Pt2RhZn (space group Cmmm), -4.5% biaxial strain in the (001) plane by HSEsol => volume per atom 13.3 A^3/atom
PtIn2 (space group Fm-3m), +1.5% uniaxial strain along [110] by GGA-PBEsol => volume per atom 21.7 A^3/atom [experimental value: unstrained PtIn2 (Fm-3m): volume 21.48 Å³/atom (diffraction)]
Al6NbPt4Ta (space group I4/mmm) by GGA-PBEsol => volume per atom 15.1 A^3/atom
C4PtSi4Sn (space group P3m1), +1% biaxial strain in the (11-20) plane by HSE12s+SOC => volume per atom 12.7 A^3/atom
cubic AsGa, +2.4% uniaxial strain along [111] by N12-SX => volume per atom 23.2 A^3/atom [experimental value: unstrained AsGa (F-43m): volume 22.59 Å³/atom (diffraction)]
CsRb3H4Po4 (space group Imm2) by GAM => volume per atom 38.1 A^3/atom
S2Se3TeZn6 (space group P1) by GGA-PBEsol => volume per atom 22.1 A^3/atom
Ag3Al2GaSe6 (space group P31m) by PET-OMat-S (machine-learned potential) => volume per atom 22.3 A^3/atom
CrTi5 (space group P-1) by r²SCAN => volume per atom 16.1 A^3/atom
Bi2CuO2Y2Zn (space group P-4m2) by r²SCAN => volume per atom 19.9 A^3/atom
Al2Ru (space group P4/mmm) by r²SCAN => volume per atom 13.8 A^3/atom
BaF6Hf (space group R-3m) by PET-MAD-S 1.6 (machine-learned potential) => volume per atom 15.4 A^3/atom